| Formula | Space group | Case | Theory | Remark | Volume [Å³/atom] | observed |
|---|---|---|---|---|---|---|
| trigonal CGe9Si2 | P3m1 | - | PET-MAD-S 1.6 (machine-learned potential) | - | 20.5 | - |
| tetragonal Zn3S2Se | I-4m2 | -1% isotropic strain within the (100) plane | GGA-PBEsol | - | 19.9 | - |
| rhombohedral CsLi2Sb | R-3m | - | HSE12 | - | 32.1 | - |
| monoclinic CdHg2In3Sb3S3 | Cm | - | GGA-PBEsol | - | 30.1 | - |
| orthorhombic PbTi2SnO6 | Amm2 | - | mBEEF | - | 14.0 | - |
| tetragonal Ti6MoW3Al2 | I4mm | - | EAM (force field) | doubtful: it relaxed to a cell whose proportions differ from the given one's by over 8% | 17.0 | - |
| ThCr2Si2-type SrCo2Si2 | - | - | PET-OMat-S (machine-learned potential) | - | 16.7 | - |
| Sc2SeO | R-3m | - | HSE12s | - | 15.1 | - |
| YScAg4 | C2/m | - | r²SCAN | - | 19.9 | - |
| CaO | - | - | PET-OMAD-S (machine-learned potential) | - | 13.5 | volume = 13.92 Å³/atom (300 K, diffraction) |
| trigonal In4N3P | P3m1 | - | r2SCAN+SOC | - | 17.8 | - |
| trigonal Pt7Ni2 | P-31m | - | r2SCAN+rVV10 | - | 14.4 | - |
| tetragonal BaInAlTe4 | P4/nbm | - | r²SCAN | - | 38.2 | - |
| orthorhombic Hg2ZnSeTe2 | Imm2 | under uniaxial strain of -2.4% in the [100] direction | r2SCAN+D3(BJ)+SOC | - | 29.9 | - |
| tetragonal YPt2Ag | I4/mmm | - | DFT-LDA | - | 17.2 | - |
| rhombohedral Pb2MgSn2S5 | R-3m | - | GGA-PBEsol | - | 23.4 | - |
| hexagonal CsBr | P6_3/mmc | - | HSE | - | 49.6 | - |
| monoclinic SnPb6S3Te4 | Cm | - | PET-MAD-S 1.6 (machine-learned potential) | - | 32.4 | - |
| MgCdPt2In2 | P-4m2 | -2% biaxial strain in the (001) plane | r²SCAN | - | 21.1 | - |
| tetragonal Ag3RbS2 | P-4m2 | 0.5 GPa | PBE0 | - | 23.7 | Ag3RbS2 (C2/m) at ambient pressure: volume = 23.08 Å³/atom (diffraction) |
| monoclinic SrCaS4 | P2/c | - | r²SCAN | - | 24.8 | - |
| BeSe | P4/nmm | +0.5% uniaxial strain along [100] | PET-OMAD-S+D3(BJ) (machine-learned potential) | - | 16.9 | - |
| orthorhombic HgZn3Te4 | Amm2 | - | PET-OMAD-S (machine-learned potential) | - | 29.6 | - |
| rhombohedral InHCl2 | R-3m | - | GGA-PBEsol | - | 31.1 | - |
| Ge2Sc2S2Te3 | R3m | - | rVV10 | - | 26.5 | - |
| OII-HfO2 | - | - | optB88-vdW | - | 9.8 | HfO2 (P21/c): volume = 11.53 Å³/atom (diffraction) |
| VMoIrAu | Pmmm | - | MS-PBEl | - | 14.6 | - |
| monoclinic AgZnAlTe3 | Cm | - | GGA-PBEsol | - | 29.3 | - |
| CuAu-type CuInS2 | - | +2% isotropic strain within the (100) plane | MACE-MPA-0 (machine-learned potential) | - | 22.5 | unstrained CuInS2 (I-42d): volume = 21.20 Å³/atom (diffraction) |
| cubic Mg7Sn | Fm-3m | - | PBEsol+D3 | - | 21.8 | - |
| rhombohedral CoZn5 | R32 | - | HSE | - | 13.3 | - |
| trigonal Hf3Pt2SSe9 | P3m1 | - | r2SCAN+rVV10+SOC | - | 23.6 | - |